Relaxed structures from a DFT study of Sr on Al's site in AlAs (F-43m)

They can include metastable forms and reference structures, such as a clean host or a free molecule. Learned potentials proposed many of the starting structures, and made any amorphous part.

A periodic cell (Al26As27Sr, charge -1), relaxed in r2SCAN with forces of up to 0.17 eV/Å left:
54
Lattice="-8.5181 0 8.5181 0 8.5181 8.5181 -8.5181 8.5181 0" pbc="T T T"
As -4.268 4.278 4.239
As -7.106 7.115 4.235
As -9.95 9.949 4.242
Al -2.849 2.852 5.666
Al -5.695 5.692 5.667
Al -8.531 8.522 5.662
As -7.104 4.266 7.085
As -9.951 7.099 7.083
As -4.264 7.11 7.083
As -12.789 9.947 7.08
As -7.106 9.945 7.083
As -9.944 12.798 7.084
Al -5.689 2.842 8.514
Al -2.913 5.629 8.517
Al -8.525 5.679 8.507
Al -11.371 8.525 8.501
Al -5.687 8.518 8.51
Al -8.527 11.368 8.503
Sr -8.537 16.786 8.623
As -9.948 4.262 9.924
As -12.798 7.111 9.921
As -7.101 7.095 9.934
As -9.947 9.946 9.926
As -4.267 9.95 9.923
As -12.814 12.745 9.907
As -7.109 12.802 9.913
As -15.477 10.109 10.076
As -10.252 15.317 10.227
Al -11.36 5.696 11.333
Al -8.523 8.523 11.349
Al -5.694 11.371 11.336
Al -8.513 2.855 11.351
Al -2.899 8.517 11.39
Al -14.182 8.564 11.363
Al -11.369 11.368 11.352
Al -8.544 14.145 11.408
Al -14.195 14.184 11.353
As -15.635 12.757 12.748
As -9.947 7.109 12.771
As -12.773 9.937 12.775
As -7.101 9.948 12.763
As -9.924 12.736 12.804
As -12.793 15.636 12.776
Al -8.507 5.646 14.137
Al -5.668 8.514 14.16
Al -11.365 8.558 14.182
Al -8.536 11.347 14.198
Al -14.197 11.362 14.179
Al -11.366 14.186 14.175
As -15.399 15.393 15.371
As -10.043 10.055 15.502
As -12.754 12.75 15.613
Al -11.356 11.356 17.002
Al -14.155 14.16 16.994
